Relaxed structures from a DFT study of interstitial B in Si2CN4 (Aea2)

They can include metastable forms and reference structures, such as a clean host or a free molecule. Learned potentials proposed many of the starting structures, and made any amorphous part.

A periodic cell (BC12N48Si24, charge -2, atomic moments summing to 0.5 μB), relaxed in r2SCAN with forces of up to 0.24 eV/Å left:
85
Lattice="10.9346 0 0 5.4673 -6.963 -7.2743 5.4673 6.963 -7.2743" pbc="T T T"
C 16.401 0.017 -14.264
C 21.125 0.072 -13.705
C 20.01 0.129 -12.666
N 19.597 1.341 -12.33
N 19.54 -1.005 -12.146
N 13.825 -1.241 -11.871
C 13.64 -0.049 -11.863
N 13.45 1.142 -11.793
Si 7.642 -4.271 -9.664
Si 13.111 -4.139 -9.682
Si 15.866 -2.851 -9.696
Si 10.354 -2.811 -9.679
Si 16.973 2.762 -9.701
Si 11.419 2.864 -9.663
Si 14.231 4.132 -9.703
Si 8.628 4.292 -9.624
N 16.217 -1.208 -9.547
C 16.355 -0.016 -9.479
N 10.693 -1.163 -9.376
C 10.864 0.033 -9.407
N 11.047 1.229 -9.363
N 16.463 1.18 -9.349
N 7.56 3.024 -8.959
N 15.766 3.808 -8.972
N 11.604 -3.76 -8.942
N 17.057 -3.775 -8.903
N 8.866 -3.245 -8.923
N 14.339 -3.171 -8.947
N 12.977 3.202 -8.95
N 10.228 3.879 -8.933
Si 11.476 -4.119 -7.262
Si 8.692 -2.891 -7.255
Si 14.205 -2.789 -7.268
Si 7.657 2.769 -7.272
Si 13.148 2.861 -7.269
Si 10.381 4.175 -7.253
Si 15.891 4.219 -7.288
Si 5.931 -4.213 -7.241
N 5.555 -5.906 -7.065
N 13.984 -1.126 -7.066
C 13.711 0.046 -7.061
N 16.248 5.921 -7.101
N 11.198 -5.771 -7.015
N 8.303 -1.258 -6.984
C 8.127 -0.063 -6.982
N 13.444 1.219 -7.01
N 7.94 1.128 -6.91
N 10.672 5.805 -6.898
N 7.478 -3.864 -6.496
N 12.94 -3.652 -6.519
N 10.215 -3.222 -6.505
N 15.696 -3.189 -6.489
N 6.166 3.236 -6.518
N 11.634 3.225 -6.517
N 8.895 3.705 -6.505
N 14.391 3.787 -6.55
Si 13.297 -4.223 -4.888
Si 14.219 4.315 -4.88
Si 7.648 -4.182 -4.815
Si 10.463 -2.895 -4.832
Si 4.906 -2.799 -4.807
Si 11.524 2.818 -4.841
Si 5.961 2.851 -4.845
Si 8.731 4.083 -4.842
N 11.196 1.148 -4.652
N 5.392 -1.183 -4.62
N 10.833 -1.246 -4.59
C 5.461 0.021 -4.644
C 11.023 -0.049 -4.637
N 5.556 1.223 -4.635
N 11.681 -3.92 -4.122
N 6.14 -3.777 -4.07
N 8.914 -3.233 -4.095
N 7.495 3.148 -4.089
N 13.002 3.267 -4.072
N 10.234 3.702 -4.089
N 4.776 3.824 -4.081
N 3.387 -3.062 -4.048
N 8.391 -1.19 -2.214
C 8.202 0 -2.201
N 2.415 1.082 -2.113
N 8.011 1.19 -2.141
N 2.568 -1.235 -1.85
C 1.995 -0.066 -1.583
B 0.752 -0.058 -0.518

A periodic cell (BC12N48Si24, charge +1), relaxed in r2SCAN with forces of up to 0.29 eV/Å left:
85
Lattice="10.9346 0 0 5.4673 -6.963 -7.2743 5.4673 6.963 -7.2743" pbc="T T T"
C 16.479 0.008 -14.256
C 21.21 -0.114 -13.769
C 19.992 0.007 -12.729
N 19.692 1.399 -12.593
N 19.43 -0.966 -12.139
N 13.873 -1.236 -11.799
C 13.644 -0.054 -11.845
N 13.408 1.131 -11.825
Si 13.117 -4.179 -9.702
Si 7.712 -4.115 -9.746
Si 15.879 -2.888 -9.711
Si 10.401 -2.784 -9.689
Si 16.944 2.74 -9.682
Si 11.447 2.834 -9.675
Si 14.213 4.113 -9.703
Si 8.704 4.168 -9.655
N 16.355 -1.291 -9.458
C 16.462 -0.087 -9.456
N 10.81 -1.175 -9.364
C 10.9 0.027 -9.428
N 16.573 1.114 -9.386
N 10.99 1.23 -9.432
N 17.088 -3.906 -8.962
N 11.597 -3.811 -8.962
N 12.979 3.156 -8.958
N 15.737 3.762 -8.964
N 14.349 -3.191 -8.947
N 8.874 -3.13 -8.945
N 7.525 3.125 -8.943
N 10.249 3.845 -8.945
Si 6.079 -4.331 -7.327
Si 11.441 -4.131 -7.282
Si 8.7 -2.833 -7.261
Si 14.154 -2.748 -7.314
Si 7.666 2.796 -7.253
Si 13.127 2.81 -7.284
Si 10.397 4.163 -7.255
Si 15.863 4.158 -7.278
C 13.826 0.024 -7.064
N 14.254 -1.114 -7.028
C 8.141 -0.038 -6.973
N 7.999 1.159 -6.962
N 13.432 1.154 -7.044
N 10.748 5.795 -6.966
N 16.202 5.811 -7.032
N 11.295 -5.779 -6.934
N 8.267 -1.241 -6.915
N 5.244 -5.759 -6.741
N 7.509 -3.893 -6.528
N 12.899 -3.58 -6.525
N 10.201 -3.221 -6.52
N 6.152 3.201 -6.521
N 11.612 3.162 -6.537
N 8.883 3.773 -6.519
N 14.348 3.752 -6.547
N 15.588 -3.492 -6.427
B 15.236 -4.928 -6.096
Si 13.181 -4.114 -4.899
Si 11.488 2.792 -4.861
Si 14.203 4.281 -4.909
Si 7.671 -4.195 -4.821
Si 10.435 -2.884 -4.849
Si 4.95 -2.777 -4.781
N 5.402 -1.184 -4.834
Si 5.955 2.856 -4.848
Si 8.722 4.093 -4.838
C 5.458 0.025 -4.73
N 10.875 -1.267 -4.577
C 11.067 -0.07 -4.611
N 11.281 1.121 -4.594
N 5.522 1.218 -4.603
N 11.656 -3.94 -4.117
N 6.152 -3.775 -4.084
N 8.909 -3.226 -4.103
N 3.412 -3.116 -4.071
N 7.485 3.138 -4.097
N 12.971 3.319 -4.113
N 10.221 3.678 -4.091
N 4.766 3.867 -4.1
N 2.677 1.228 -2.264
N 8.38 -1.217 -2.192
C 2.746 0.023 -2.22
C 8.21 -0.024 -2.192
N 2.825 -1.178 -2.122
N 8.043 1.171 -2.126

A periodic cell (BC24N96Si48, charge +1), relaxed in r2SCAN with forces of up to 0.11 eV/Å left:
169
Lattice="0 -13.9259 0 0 0 -14.5487 10.9346 -6.963 -7.2743" pbc="T T T"
N 10.755 -8.088 -21.57
N 10.723 -19.656 -21.285
N 10.133 -17.389 -20.976
C 10.293 -7.054 -21.032
B 9.78 -18.833 -20.638
C 9.074 -6.939 -19.99
N 8.774 -19.466 -19.852
Si 7.731 -18.013 -19.454
Si 8.757 -9.627 -19.458
N 10.887 -15.087 -19.372
N 8.516 -7.909 -19.4
Si 10.426 -16.679 -19.331
N 7.516 -10.564 -18.666
N 10.251 -10.056 -18.658
N 8.888 -17.01 -18.629
Si 7.696 -11.023 -17.012
Si 4.934 -9.804 -16.985
Si 10.419 -9.739 -16.971
Si 6.041 -4.186 -16.97
Si 8.73 -16.674 -16.939
C 8.228 -13.853 -16.774
N 8.103 -12.657 -16.826
C 10.927 -20.852 -16.721
N 8.361 -15.052 -16.675
N 5.276 -8.175 -16.717
N 10.829 -8.125 -16.675
C 5.496 -6.993 -16.731
N 5.715 -5.807 -16.677
N 7.542 -17.693 -16.225
N 10.263 -17.035 -16.223
N 6.171 -10.748 -16.241
N 3.417 -10.174 -16.233
N 8.901 -10.079 -16.224
N 4.81 -3.218 -16.244
Si 4.957 -16.768 -14.565
Si 0.614 -11.26 -14.601
Si 6.013 -11.122 -14.567
Si 3.268 -9.804 -14.561
Si 2.204 -4.161 -14.553
Si 7.697 -18.065 -14.546
Si 10.42 -16.719 -14.534
Si 8.739 -9.764 -14.54
N 5.313 -15.138 -14.314
C 5.479 -13.944 -14.341
N 5.642 -12.749 -14.311
N 2.833 -8.2 -14.27
C 2.683 -7 -14.301
C 8.223 -6.953 -14.291
N 2.514 -5.807 -14.269
N 8.085 -5.756 -14.284
N 10.81 -15.111 -14.229
N 8.363 -8.149 -14.234
N 6.179 -17.719 -13.802
N 8.901 -17.082 -13.798
N 2.052 -10.826 -13.81
N 7.521 -10.75 -13.81
N 4.779 -10.162 -13.816
N 10.255 -10.137 -13.802
N 0.703 -3.731 -13.805
N 3.445 -3.219 -13.813
Si 8.743 -16.743 -12.12
Si 2.201 -11.133 -12.106
Si 7.677 -11.112 -12.133
Si 4.939 -9.792 -12.141
Si 10.419 -9.798 -12.124
Si 6.011 -4.155 -12.128
Si 0.52 -4.08 -12.131
Si 3.279 -2.841 -12.142
C 0.024 -6.915 -12.012
N 2.913 -15.135 -11.887
C 2.705 -13.951 -11.889
C 8.21 -13.932 -11.876
N 8.038 -12.74 -11.87
N 5.29 -8.164 -11.878
C 5.467 -6.972 -11.9
N 5.641 -5.779 -11.86
N 0.103 -5.723 -11.903
N 8.383 -15.125 -11.817
N 2.484 -12.764 -11.832
N 10.792 -8.177 -11.845
N 7.528 -17.723 -11.379
N 10.259 -17.125 -11.38
N 0.686 -10.721 -11.364
N 6.159 -10.75 -11.388
N 3.423 -10.166 -11.391
N 8.901 -10.153 -11.378
N 2.047 -3.787 -11.383
N 4.789 -3.186 -11.385
Si 7.681 -18.076 -9.707
Si 10.431 -16.756 -9.719
Si 4.941 -16.739 -9.714
Si 0.524 -11.079 -9.678
Si 6 -11.1 -9.711
Si 3.269 -9.78 -9.714
Si 8.748 -9.78 -9.707
Si 2.205 -4.142 -9.705
C 5.474 -13.921 -9.467
N 2.869 -8.16 -9.473
C 2.727 -6.963 -9.483
C 8.235 -6.952 -9.453
N 10.901 -15.162 -9.432
N 5.335 -15.12 -9.43
N 0.087 -12.686 -9.44
N 5.618 -12.725 -9.441
N 8.371 -8.148 -9.448
N 2.579 -5.767 -9.438
N 8.107 -5.751 -9.384
N 6.16 -17.718 -8.967
N 8.902 -17.072 -8.96
N 2.054 -10.751 -8.957
N 7.518 -10.742 -8.965
N 4.783 -10.125 -8.961
N 10.268 -10.121 -8.954
N 0.689 -3.772 -8.962
N 3.427 -3.171 -8.96
Si 8.705 -16.649 -7.322
Si 2.213 -11.108 -7.28
Si 7.66 -11.088 -7.29
Si 4.933 -9.757 -7.284
Si 10.403 -9.74 -7.276
Si 0.534 -4.135 -7.283
Si 6.001 -4.12 -7.29
Si 3.262 -2.817 -7.282
C 8.361 -13.874 -7.05
N 2.917 -15.117 -6.999
N 8.775 -15.017 -7.015
C 2.755 -13.923 -7.036
N 2.597 -12.728 -7.01
N 7.983 -12.74 -7.029
N 5.292 -8.118 -7.032
C 0.018 -6.952 -7.017
C 5.553 -6.942 -7.018
N 0.164 -5.757 -7.016
N 5.837 -5.767 -6.947
N 7.455 -17.487 -6.533
N 0.691 -10.762 -6.537
N 6.15 -10.731 -6.539
N 8.888 -10.153 -6.55
N 3.419 -10.123 -6.537
N 2.047 -3.778 -6.528
N 4.764 -3.209 -6.528
Si 4.983 -16.775 -4.857
Si 0.535 -11.134 -4.865
Si 6.033 -11.089 -4.859
Si 3.265 -9.793 -4.856
Si 2.224 -4.157 -4.857
N 5.434 -15.157 -4.593
C 5.596 -13.954 -4.619
N 0.172 -12.752 -4.587
N 5.782 -12.759 -4.594
N 2.899 -8.174 -4.562
C 2.748 -6.978 -4.613
N 2.602 -5.781 -4.602
C 0.014 -0.021 -4.611
N 6.207 -17.831 -4.129
N 2.048 -10.771 -4.111
N 4.766 -10.192 -4.104
N 0.708 -3.802 -4.099
N 3.463 -3.198 -4.108
Si 2.224 -11.156 -2.45
Si 0.538 -4.156 -2.422
Si 3.291 -2.857 -2.43
N 2.918 -15.157 -2.168
C 2.741 -13.968 -2.181
C 0.049 -6.991 -2.188
N 0.139 -5.79 -2.153
N 2.566 -12.772 -2.127
N 0.68 -10.833 -1.687
N 2.067 -3.824 -1.687

A periodic cell (BC12N48Si24, charge -1), relaxed in r2SCAN with forces of up to 0.26 eV/Å left:
85
Lattice="10.9346 0 0 5.4673 -6.963 -7.2743 5.4673 6.963 -7.2743" pbc="T T T"
C 16.346 0.068 -14.221
C 19.178 0.07 -11.862
N 13.699 -1.178 -11.807
N 19.269 -1.137 -11.821
C 13.568 0.023 -11.843
N 13.445 1.223 -11.809
N 19.077 1.273 -11.839
Si 10.395 -2.787 -9.651
Si 15.796 -2.755 -9.661
Si 16.956 2.712 -9.678
Si 13.116 -4.198 -9.629
Si 7.61 -4.126 -9.643
Si 11.351 2.899 -9.629
Si 14.187 4.089 -9.637
Si 8.588 4.289 -9.588
C 16.354 -0.021 -9.483
N 16.922 1.04 -9.488
N 10.711 -1.133 -9.388
N 15.787 -1.081 -9.431
C 10.832 0.069 -9.383
N 10.945 1.273 -9.315
N 11.618 -3.742 -8.89
N 17.126 -3.474 -8.905
N 14.337 -3.251 -8.884
N 8.911 -3.247 -8.903
N 7.496 3.147 -8.891
N 12.876 3.252 -8.896
N 15.603 3.436 -8.917
N 10.163 3.947 -8.895
N 6.008 5.243 -7.596
N 5.697 -5.664 -7.266
Si 5.941 -4.037 -7.256
Si 15.969 3.948 -7.303
Si 11.438 -4.085 -7.213
Si 8.705 -2.809 -7.242
Si 14.155 -2.777 -7.237
Si 7.67 2.783 -7.209
Si 13.118 2.891 -7.229
Si 10.349 4.224 -7.202
N 8.336 -1.172 -7.131
N 13.701 -1.148 -7.069
C 8.284 0.026 -7.06
C 13.605 0.054 -7.048
N 13.498 1.257 -6.986
N 11.041 -5.703 -6.942
N 8.257 1.226 -6.941
N 10.716 5.838 -6.873
N 12.944 -3.725 -6.459
N 10.219 -3.123 -6.467
N 11.599 3.254 -6.476
N 8.83 3.837 -6.469
N 14.395 3.849 -6.508
N 7.46 -3.668 -6.45
N 15.653 -3.078 -6.45
N 6.123 2.919 -6.429
Si 7.589 -4.107 -4.806
Si 13.129 -4.077 -4.789
Si 10.358 -2.796 -4.784
Si 4.876 -2.745 -4.774
Si 11.451 2.86 -4.803
Si 8.68 4.173 -4.79
Si 14.214 4.197 -4.82
Si 5.979 2.772 -4.737
C 10.901 0.031 -4.567
N 11.045 1.229 -4.574
N 5.38 -1.163 -4.514
N 10.746 -1.166 -4.512
C 5.442 0.032 -4.401
N 5.565 1.221 -4.245
N 11.585 -3.791 -4.058
N 8.831 -3.155 -4.052
N 12.995 3.183 -4.073
N 10.221 3.835 -4.064
N 4.797 3.855 -4.066
N 6.068 -3.765 -4.038
N 3.333 -3.015 -4.013
N 7.513 3.152 -4.031
C 2.827 0.1 -2.41
C 8.266 -0.048 -2.086
N 7.932 1.112 -2.105
N 8.6 -1.21 -2.025
N 2.079 1.139 -1.909
N 2.388 -1.111 -1.838
C 1.257 -0.881 -0.923
B 1.069 0.665 -0.859

A periodic cell (BC24N96Si48, charge -1), relaxed in r2SCAN with forces of up to 0.17 eV/Å left:
169
Lattice="0 -13.9259 0 0 0 -14.5487 10.9346 -6.963 -7.2743" pbc="T T T"
N 10.2 -17.069 -21.058
Si 7.604 -18.078 -19.358
Si 10.357 -16.772 -19.386
Si 8.821 -9.76 -19.447
N 8.513 -8.117 -19.215
C 8.215 -6.949 -19.169
N 10.721 -15.15 -19.089
N 7.901 -5.789 -19.051
C 10.93 -13.972 -18.988
N 7.555 -10.668 -18.673
N 10.298 -10.17 -18.654
N 8.846 -17.129 -18.624
Si 8.692 -16.736 -16.959
Si 7.699 -11.06 -17.001
Si 10.445 -9.794 -16.979
Si 4.937 -9.744 -16.983
Si 5.904 -4.066 -16.943
C 8.19 -13.899 -16.762
N 8.031 -12.704 -16.757
N 8.351 -15.095 -16.711
N 10.831 -8.168 -16.733
N 5.226 -8.089 -16.722
C 5.362 -6.888 -16.717
N 5.487 -5.687 -16.655
N 7.444 -17.673 -16.211
N 10.207 -17.118 -16.21
N 6.201 -10.658 -16.239
N 3.466 -10.237 -16.229
N 8.929 -10.133 -16.224
N 4.721 -3.025 -16.204
N 0.571 -1.756 -14.882
Si 6.016 -11.068 -14.577
Si 0.505 -11.049 -14.572
Si 3.273 -9.798 -14.569
Si 7.606 -18.072 -14.55
Si 10.366 -16.764 -14.532
Si 4.887 -16.673 -14.51
N 0.286 -12.684 -14.537
Si 8.762 -9.783 -14.546
Si 2.253 -4.216 -14.52
N 5.644 -12.698 -14.376
N 2.942 -8.154 -14.431
C 2.899 -6.956 -14.37
N 10.703 -15.127 -14.271
C 5.449 -13.882 -14.301
C 10.925 -13.942 -14.294
N 8.408 -8.153 -14.277
C 8.169 -6.971 -14.326
N 2.888 -5.755 -14.254
N 7.925 -5.791 -14.319
N 5.261 -15.066 -14.156
N 6.105 -17.68 -13.792
N 8.858 -17.158 -13.789
N 7.529 -10.743 -13.806
N 2.019 -10.637 -13.772
N 10.265 -10.162 -13.789
N 4.79 -10.134 -13.801
N 3.372 -3.125 -13.773
N 0.699 -4.123 -13.748
Si 8.692 -16.8 -12.113
Si 2.176 -11.092 -12.139
Si 7.669 -11.134 -12.134
Si 4.931 -9.794 -12.121
Si 10.43 -9.829 -12.107
Si 0.561 -4.263 -12.052
Si 5.955 -4.15 -12.121
Si 3.242 -2.797 -12.09
N 8.271 -15.173 -11.901
C 8.151 -13.973 -11.914
C 2.704 -13.917 -11.875
N 8.024 -12.772 -11.877
N 2.586 -12.719 -11.906
C 5.423 -6.969 -11.891
N 5.531 -5.769 -11.891
N 2.842 -15.113 -11.769
N 5.312 -8.17 -11.833
N 10.843 -8.21 -11.826
N 0.204 -5.832 -11.534
N 7.482 -17.782 -11.361
N 10.22 -17.137 -11.376
N 0.66 -10.76 -11.364
N 6.154 -10.765 -11.38
N 8.899 -10.181 -11.387
N 3.414 -10.149 -11.368
N 4.771 -3.158 -11.357
N 2.075 -3.824 -11.344
Si 7.629 -18.192 -9.683
Si 10.324 -16.753 -9.699
Si 4.948 -16.749 -9.68
Si 0.507 -11.106 -9.688
Si 5.986 -11.114 -9.7
Si 8.785 -9.893 -9.694
Si 3.255 -9.784 -9.698
Si 2.231 -4.15 -9.666
N 10.333 -15.077 -9.471
C 10.905 -14.02 -9.528
C 0.026 -13.933 -9.462
N 7.905 -5.926 -9.476
N 5.359 -15.137 -9.394
C 5.484 -13.939 -9.447
N 0.16 -12.736 -9.398
N 5.613 -12.74 -9.438
N 2.893 -8.152 -9.444
N 8.636 -8.229 -9.375
C 8.275 -7.076 -9.443
C 2.767 -6.954 -9.428
N 2.648 -5.757 -9.347
N 7.486 -10.742 -8.951
N 10.198 -10.545 -8.973
N 6.126 -17.763 -8.926
N 8.857 -17.252 -8.925
N 2.022 -10.728 -8.941
N 4.766 -10.151 -8.946
N 0.711 -3.8 -8.928
N 3.426 -3.148 -8.933
Si 10.558 -10.046 -7.354
Si 8.684 -16.784 -7.271
Si 2.193 -11.084 -7.265
Si 7.707 -11.102 -7.28
Si 4.942 -9.774 -7.274
Si 0.555 -4.161 -7.255
Si 3.26 -2.787 -7.262
Si 5.954 -4.138 -7.235
N 8.239 -15.149 -7.1
C 8.156 -13.946 -7.085
N 2.862 -15.096 -7.008
C 2.717 -13.9 -7.031
N 2.57 -12.706 -7.005
N 8.066 -12.74 -7.021
N 5.295 -8.142 -7.037
C 5.421 -6.944 -7.018
N 0.21 -5.793 -6.983
N 5.538 -5.747 -6.939
N 8.988 -10.15 -6.57
N 7.47 -17.732 -6.488
N 0.677 -10.737 -6.512
N 6.194 -10.706 -6.528
N 3.423 -10.126 -6.518
N 2.064 -3.774 -6.511
N 4.76 -3.131 -6.49
Si 6.03 -11.046 -4.85
Si 4.905 -16.656 -4.813
Si 0.524 -11.138 -4.84
Si 3.249 -9.779 -4.835
Si 2.252 -4.125 -4.836
N 5.357 -15.052 -4.602
C 5.488 -13.855 -4.596
N 0.116 -12.769 -4.627
N 5.671 -12.665 -4.566
N 2.804 -8.154 -4.565
C 2.783 -6.944 -4.617
N 2.766 -5.734 -4.62
C 0.018 -0.045 -4.612
N 6.095 -17.661 -4.068
N 2.062 -10.814 -4.1
N 4.795 -10.077 -4.117
N 0.705 -3.875 -4.112
N 3.369 -3.043 -4.059
Si 0.608 -4.324 -2.456
C 2.852 -13.869 -2.445
Si 2.16 -11.139 -2.396
Si 3.148 -2.707 -2.358
N 0.544 -5.997 -2.269
N 2.416 -15.084 -1.879
N 2.112 -12.832 -1.927
N 0.73 -10.499 -1.672
N 2.073 -3.87 -1.66
B 1.123 -13.311 -0.862
C 1.298 -0.929 -0.938

A periodic cell (BC12N48Si24, charge -3), relaxed in r2SCAN with forces of up to 0.26 eV/Å left:
85
Lattice="10.9346 0 0 5.4673 -6.963 -7.2743 5.4673 6.963 -7.2743" pbc="T T T"
C 16.398 -0.015 -14.271
B 11.699 -0.074 -13.671
C 12.878 -0.105 -12.563
N 13.342 -1.296 -12.173
N 13.36 1.031 -12.012
C 19.168 0.047 -11.896
N 18.989 1.24 -11.904
N 19.341 -1.145 -11.811
Si 7.634 -4.132 -9.711
Si 10.452 -2.875 -9.662
Si 15.828 -2.784 -9.713
Si 11.504 2.811 -9.692
Si 16.932 2.83 -9.707
Si 8.746 4.138 -9.69
Si 13.295 -4.342 -9.616
Si 14.22 4.324 -9.639
C 16.488 -0.013 -9.508
N 16.65 1.176 -9.548
N 10.801 -1.231 -9.358
N 16.376 -1.208 -9.399
C 10.977 -0.034 -9.412
N 11.128 1.166 -9.382
N 17.038 -3.814 -8.982
N 14.299 -2.991 -8.973
N 7.525 3.168 -8.956
N 10.254 3.763 -8.951
N 11.647 -3.896 -8.947
N 8.887 -3.21 -8.948
N 12.988 3.243 -8.944
N 15.733 3.722 -8.925
Si 5.93 -4.25 -7.307
Si 11.477 -4.173 -7.267
Si 8.685 -2.879 -7.266
Si 14.196 -2.761 -7.289
Si 7.648 2.808 -7.268
Si 13.165 2.898 -7.278
Si 10.384 4.122 -7.269
Si 15.903 4.245 -7.288
N 5.555 -5.917 -7.102
C 8.121 -0.047 -7.061
N 7.876 1.134 -7.061
N 5.367 5.909 -7.126
N 8.356 -1.23 -7.016
C 13.717 0.065 -6.999
N 13.544 1.258 -7.024
N 10.685 5.769 -7.028
N 11.169 -5.798 -6.901
N 13.896 -1.126 -6.901
N 7.446 -3.823 -6.554
N 12.958 -3.697 -6.514
N 10.214 -3.224 -6.525
N 15.688 -3.211 -6.533
N 6.164 3.237 -6.497
N 11.643 3.218 -6.515
N 8.917 3.668 -6.524
N 14.383 3.841 -6.501
Si 7.651 -4.305 -4.861
Si 13.126 -4.087 -4.857
Si 4.956 -2.843 -4.861
Si 8.583 4.212 -4.865
Si 10.328 -2.821 -4.842
Si 6.03 2.817 -4.82
Si 11.418 2.88 -4.842
Si 14.225 4.178 -4.83
N 10.7 -1.161 -4.661
C 5.447 -0.007 -4.665
N 5.515 1.197 -4.662
N 5.351 -1.211 -4.635
C 10.881 0.033 -4.644
N 11.085 1.226 -4.61
N 6.134 -3.816 -4.092
N 11.617 -3.726 -4.102
N 8.838 -3.206 -4.079
N 3.422 -3.146 -4.099
N 7.548 3.03 -4.053
N 12.958 3.234 -4.104
N 4.794 3.782 -4.07
N 10.194 3.874 -4.126
N 2.561 1.191 -2.25
C 2.728 -0.002 -2.217
N 2.912 -1.192 -2.146
N 8.56 -1.104 -1.868
N 8.546 1.276 -1.822
C 9.093 0.088 -1.433
C 10.193 0.066 -0.519

A periodic cell (BC12N48Si24, atomic moments summing to 0.6 μB), relaxed in r2SCAN with forces of up to 0.22 eV/Å left:
85
Lattice="10.9346 0 0 5.4673 -6.963 -7.2743 5.4673 6.963 -7.2743" pbc="T T T"
C 16.477 0.014 -14.262
C 21.159 -0.119 -13.708
C 20.021 -0.009 -12.757
N 19.704 1.422 -12.578
N 19.394 -0.977 -12.129
N 13.887 -1.232 -11.795
C 13.641 -0.055 -11.845
N 13.4 1.129 -11.823
N 17.13 3.016 -11.396
Si 7.704 -4.114 -9.753
Si 13.114 -4.178 -9.702
Si 15.886 -2.892 -9.711
Si 10.389 -2.784 -9.705
Si 16.949 2.745 -9.682
Si 11.447 2.835 -9.674
Si 14.229 4.109 -9.699
Si 8.704 4.171 -9.661
N 16.359 -1.292 -9.466
C 16.474 -0.089 -9.464
N 10.806 -1.177 -9.363
C 10.897 0.025 -9.438
N 16.591 1.11 -9.393
N 10.993 1.228 -9.438
N 17.089 -3.905 -8.955
N 11.595 -3.797 -8.965
N 14.35 -3.189 -8.954
N 12.979 3.163 -8.958
N 15.744 3.752 -8.962
N 8.869 -3.14 -8.942
N 7.533 3.127 -8.944
N 10.247 3.844 -8.943
Si 6.05 -4.357 -7.318
Si 11.455 -4.122 -7.285
Si 8.699 -2.845 -7.259
Si 14.164 -2.744 -7.317
Si 7.662 2.79 -7.255
Si 13.129 2.818 -7.278
Si 10.395 4.169 -7.255
Si 15.876 4.2 -7.26
C 13.803 0.026 -7.076
N 13.387 1.148 -7.057
N 14.25 -1.104 -7.044
C 8.166 -0.044 -6.981
N 8.044 1.155 -6.98
N 5.305 5.783 -6.952
N 10.735 5.804 -6.976
N 11.291 -5.772 -6.947
N 8.28 -1.247 -6.911
N 5.206 -5.751 -6.755
N 7.498 -3.895 -6.535
N 12.894 -3.548 -6.524
N 10.202 -3.233 -6.517
N 6.15 3.156 -6.533
N 11.607 3.174 -6.533
N 14.359 3.72 -6.546
N 8.883 3.771 -6.518
N 15.589 -3.458 -6.425
B 15.226 -4.913 -6.1
Si 13.198 -4.138 -4.909
Si 11.504 2.796 -4.857
Si 5.951 2.857 -4.857
Si 14.2 4.329 -4.923
Si 7.658 -4.198 -4.828
Si 10.438 -2.894 -4.844
Si 4.943 -2.776 -4.781
N 5.411 -1.185 -4.801
Si 8.723 4.095 -4.838
C 5.47 0.023 -4.706
N 10.866 -1.269 -4.588
C 11.055 -0.071 -4.62
N 11.265 1.121 -4.604
N 5.541 1.215 -4.583
N 6.154 -3.76 -4.077
N 8.91 -3.245 -4.104
N 3.402 -3.098 -4.074
N 7.486 3.146 -4.099
N 12.978 3.32 -4.115
N 10.224 3.672 -4.093
N 4.761 3.845 -4.101
N 2.674 1.228 -2.253
N 8.381 -1.217 -2.213
C 2.746 0.023 -2.206
C 8.214 -0.025 -2.198
N 2.832 -1.176 -2.107
N 8.041 1.171 -2.139

A periodic cell (BC12N48Si24, charge +2, atomic moments summing to 0.7 μB), relaxed in r2SCAN with forces of up to 0.42 eV/Å left:
85
Lattice="10.9346 0 0 5.4673 -6.963 -7.2743 5.4673 6.963 -7.2743" pbc="T T T"
C 16.486 0.007 -14.252
C 21.237 -0.098 -13.831
C 19.917 0.037 -12.689
N 19.683 1.403 -12.58
N 19.432 -0.982 -12.147
N 13.882 -1.235 -11.803
C 13.642 -0.056 -11.844
N 13.384 1.125 -11.825
Si 13.117 -4.178 -9.702
Si 7.711 -4.13 -9.74
Si 15.88 -2.884 -9.72
Si 10.401 -2.779 -9.68
Si 16.95 2.727 -9.686
Si 11.441 2.836 -9.672
Si 14.211 4.121 -9.714
Si 8.703 4.169 -9.653
N 16.373 -1.295 -9.469
C 16.468 -0.091 -9.46
N 10.806 -1.174 -9.366
C 10.906 0.028 -9.421
N 16.576 1.109 -9.385
N 11 1.23 -9.419
N 17.086 -3.905 -8.964
N 11.596 -3.807 -8.963
N 14.351 -3.185 -8.957
N 12.976 3.175 -8.958
N 15.733 3.743 -8.967
N 8.869 -3.135 -8.948
N 7.526 3.121 -8.946
N 10.246 3.849 -8.944
Si 6.081 -4.297 -7.331
Si 11.451 -4.139 -7.284
Si 8.708 -2.833 -7.26
Si 14.155 -2.735 -7.33
Si 7.677 2.78 -7.261
Si 13.113 2.819 -7.291
Si 15.874 4.101 -7.298
Si 10.394 4.17 -7.256
C 13.857 0.047 -7.054
N 16.151 5.8 -7.055
N 14.246 -1.104 -7.032
C 8.138 -0.047 -6.965
N 7.987 1.149 -6.955
N 13.502 1.192 -7.024
N 10.752 5.795 -6.958
N 11.317 -5.783 -6.927
N 8.27 -1.248 -6.906
N 5.234 -5.756 -6.744
N 7.508 -3.891 -6.532
N 12.908 -3.569 -6.529
N 10.208 -3.233 -6.523
N 6.163 3.203 -6.518
N 11.613 3.172 -6.533
N 8.884 3.764 -6.521
N 14.357 3.776 -6.542
N 15.587 -3.497 -6.423
B 15.229 -4.927 -6.094
Si 13.155 -4.07 -4.898
Si 10.421 -2.883 -4.851
Si 11.485 2.774 -4.864
Si 14.207 4.223 -4.887
Si 7.661 -4.203 -4.824
Si 4.949 -2.77 -4.771
N 5.392 -1.178 -4.822
Si 5.968 2.85 -4.842
Si 8.731 4.097 -4.841
C 5.451 0.03 -4.724
N 10.867 -1.274 -4.578
C 11.06 -0.078 -4.616
N 11.281 1.111 -4.599
N 5.512 1.225 -4.606
N 11.644 -3.938 -4.116
N 6.145 -3.775 -4.083
N 8.901 -3.24 -4.107
N 3.405 -3.116 -4.074
N 7.491 3.146 -4.099
N 12.972 3.311 -4.111
N 10.228 3.669 -4.097
N 4.77 3.874 -4.102
N 2.677 1.221 -2.252
N 8.401 -1.209 -2.191
C 2.741 0.016 -2.211
C 8.225 -0.017 -2.194
N 2.805 -1.185 -2.112
N 8.061 1.178 -2.121
